DFT results

With DFT-PBE, we obtain for a (10-10)-oriented Al5GaN6 surface (P31m, trigonal) (14.1 Å thick) an electron affinity of 2.96 eV.
With DFT (LDA), we obtain for a (010)-oriented MoNi2Pt2Ti surface (Cm, monoclinic) (6.8 Å thick) (remark: doubtful: it includes the strain energy of another functional's geometry) a surface energy of 3.08 J/m².
Calculations on a (11-20)-oriented BiIn2 surface (P-6m2, hexagonal) (10.9 Å thick) with DFT-PBEsol yield a mean distance to the nearest neighbour of 3.161 Å, a distance between the film's outermost nuclei of 8.355 Å and a shortest distance between two atoms of 3.085 Å.
With DFT-PBEsol, we obtain for GeO8SiSn2 (Pm, monoclinic) an energy of formation of -1.94 eV per atom.
Calculations on a 2D slab of S2Se2SnZr (Pm, monoclinic) (layer count 2) with DFT (LDA) (remark: doubtful) yield a work function of 6.46 eV.
Calculations on a 2D slab of AlGaIn2Se4 with PBE+D3(BJ) (remark: doubtful: it includes the strain energy of another functional's geometry) yield an energy of mixing from In3GaSe4 and Al3GaSe4 as such sheets of -6.247 meV/atom.
With BLYP, we obtain for the (10-10) surface of hcp Pd (P63/mmc) (9.6 Å film) a work function of 4.93 eV. Experiment gives Pd (Fm-3m) a work function of 5 eV (photoelectric).
Calculations on a (100)-oriented B19 IrW surface (13.3 Å thick) with DFT-PBEsol yield a surface energy of 3.02 J/m².
With DFT-PBE, we obtain for a (010)-oriented HfN3TiZr surface (Imm2, orthorhombic) (6.7 Å thick) (remark: doubtful: it includes the strain energy of another functional's geometry) a surface energy of 1.38 J/m².
With revPBE+D3(BJ), we obtain for neutral Sb on the Al site in Al2BInSb4 (Pmm2, orthorhombic) (simulation box of 32 atoms) a density of states within about 0.4 eV of the Fermi level of 0.141 states/eV per atom.
With DFT-PBE, we obtain for a (110)-oriented thortveitite-type indium germanate surface (15.9 Å thick) an ionization potential of 7.36 eV.
Calculations on a neutral Pd-site vacancy in Br4CsKPd (Pmmm, orthorhombic) (simulation box of 28 atoms) with B3LYP yield a computed gap between filled and empty levels of 2.170 eV, a net spin moment of the cell of 2 μB and a largest spin moment on one atom of 0.357 μB.
Calculations on a 2D slab of Ga2SeTe (R3m, rhombohedral) (layer count 2) with PBE+D3 (remark: doubtful) yield an ionization potential of 4.67 eV.
Calculations on Zn substituting for Mg in Mg2VBr6 (P-31m) (1 in 6) with DFT-PBEsol yield a net spin moment of the cell of 9.001 μB and a largest spin moment on one atom of 2.576 μB.
With DFT (LDA), we obtain for GaInO3 (R3c, rhombohedral) a volume of 10.7 Å³ per atom. Experiment gives GaInO3 (P63/mmc) a volume of 11.42 Å³/atom (diffraction).
With DFT-PBE, we obtain for InNa (Pm-3m, cubic) a volume of 27.3 Å³ per atom. In experiments on InNa (Fd-3m), the volume is 24.63 Å³/atom (diffraction).
With DFT-PBEsol, we obtain for PbSnSTe (R3m) an energy of formation of -0.40 eV per atom.
With optB86b-vdW, we obtain for Hf3Se5Te (Cm, monoclinic) (remark: doubtful: it includes the strain energy of another functional's geometry) an energy of formation of -1.26 eV per atom.
Calculations on a thin film exposing the (101) face of bismuth oxytelluride (Bi2O2Te) (~8 Å thick, indexed on the ordered crystal's axes, outermost Bi replaced by La) with DFT-PBEsol yield a mean distance to the nearest neighbour of 2.454 Å, a height between the outermost atoms of 5.948 Å and a distance from a replaced site to the nearest atom of the rest of the film of 2.233 Å.
Calculations on N2SiTi (R-3m, rhombohedral) with optB88-vdW yield a density of states within about 0.4 eV of the Fermi level of 0.211 states/eV per atom.
Calculations on Co3Ni2Si10 (C2/m, monoclinic) with DFT-r2SCAN yield a lattice constant a of 6.521 Å, a lattice constant b of 3.765 Å and a lattice constant c of 15.59 Å.
Calculations on Ge6VW2 (C2/m, monoclinic) with MACE-MPA-0 (machine-learned potential) yield a volume of 15.2 Å³ per atom.
Calculations on W substituting for Nb in YNbSe4 (P2/m) (1 in 4) with DFT (LDA) yield a density of states within about 0.4 eV of the Fermi level of 0.325 states/eV per atom.
Calculations on a (110)-oriented chalcopyrite copper gallium diselenide surface (I-42d, tetragonal) (8.0 Å thick) with PET-OMAD-S (machine-learned potential) yield a surface energy of 0.39 J/m².
With DFT-PBEsol, we obtain for C4Hf3Ta (P4/mmm, tetragonal) a lattice constant a of 3.225 Å, a lattice constant c of 9.121 Å, a density of 13.38 g/cm³, a mean distance to the nearest neighbour of 2.256 Å and a mean distance from Ta to its 6 nearest neighbours of 2.262 Å.
With DFT (LDA), we obtain for a sheet of InSe (R3m) (1 layer) a cleavage energy of 0.17 J/m².
With PET-OMAD-S (machine-learned potential), we obtain for N2Nb3P4Ta3 (C2, monoclinic) a transverse speed of sound in a polycrystal of 3.396 km/s and an elastic Debye temperature of 467.9 K.
With DFT (LDA), we obtain for a (100)-oriented Cu2Y surface (Imma, orthorhombic) (6.4 Å thick) a work function of 3.98 eV.
With MACE-MPA-0 (machine-learned potential), we obtain for C substituting for P (site 2 of 3) in a sheet of SiP (1 in 18) a substitution energy of 1.32 eV.
Calculations on CoPtNi (P3m1) with DFT-PBE yield a lattice constant a of 2.655 Å and a lattice constant c of 6.315 Å.
With SevenNet-0 (machine-learned potential), we obtain for C2SiZr (R3m, rhombohedral) a lowest optical phonon at the zone centre (negative if imaginary) of 141.6 cm⁻¹.
Calculations on I2N2NbW (Cm, monoclinic) with PBE+D3(BJ) yield a volume of 18.1 Å³ per atom.